DFT results

| Compound | Symmetry | System | Theory | Remark | Result | experiment |
|---|---|---|---|---|---|---|
| Ti<sub>6</sub>RhPd | Pm-3 | - | DFT-r2SCAN | - | ΔH<sub>f</sub> -0.4 eV/atom | - |
| C<sub>28</sub>H<sub>14</sub>I<sub>2</sub>N<sub>4</sub> | P-1 | - | rVV10 | - | ΔH<sub>f</sub> 0.0 eV/atom | - |
| Hf<sub>3</sub>Sc<sub>3</sub>Ru<sub>4</sub>Ir<sub>2</sub> | P4/mmm | - | DFT-PBEsol | - | bulk elastic modulus 195 GPa | - |
| NaHSe | Ama2 | - | N12 | - | mean high-frequency relative permittivity 3.199; strong-absorption onset (α = 10 μm⁻¹) 3.929 eV; reflectance (589 nm) 11.45 %; index of refraction at 589 nm 2.023; optical extinction coefficient at a wavelength of 589 nm 0.001; index of refraction at 193 nm 1.825 | - |
| Mn<sub>2</sub>NiGa<sub>3</sub> | P4/mmm | - | DFT-PBEsol | - | average volume per atom 12 Å³/atom | - |
| RbKLi2Cd2Te4 | C222 | - | DFT-r2SCAN | - | bulk elastic modulus 20 GPa | - |
| KBa<sub>2</sub>O<sub>6</sub>I | R-3 | - | DFT-r2SCAN | doubtful | hole effective mass m<sub>h</sub>* harmonically averaged over directions 2.610 mₑ | - |
| Li<sub>2</sub>HgSiSeTe<sub>3</sub> | P1 | - | DFT-PBEsol | - | average volume per atom 29 Å³/atom | - |
| MgHgSe<sub>2</sub> | I-42d | - | DFT (LDA) | doubtful: it includes the strain energy of another functional's geometry | ΔH<sub>f</sub> -0.7 eV/atom | - |
| NaTlBr<sub>2</sub>Cl<sub>2</sub> | Cm | - | rev-vdW-DF2 | - | average volume per atom 28 Å³/atom | - |
| CaCoRuGe2 | I-4m2 | +2.4% uniaxial strain along [001] | DFT-PBEsol | - | average volume per atom 17 Å³/atom | - |
| K<sub>2</sub>BaMnV<sub>2</sub>O<sub>8</sub> | P-3m1 | -2% biaxial strain in the (11-20) plane | MACE-MPA-0 (machine-learned potential) | - | average volume per atom 15 Å³/atom | unstrained K2BaMnV2O8 (P-3m1): volume 15.02 Å³/atom (293 K, diffraction) |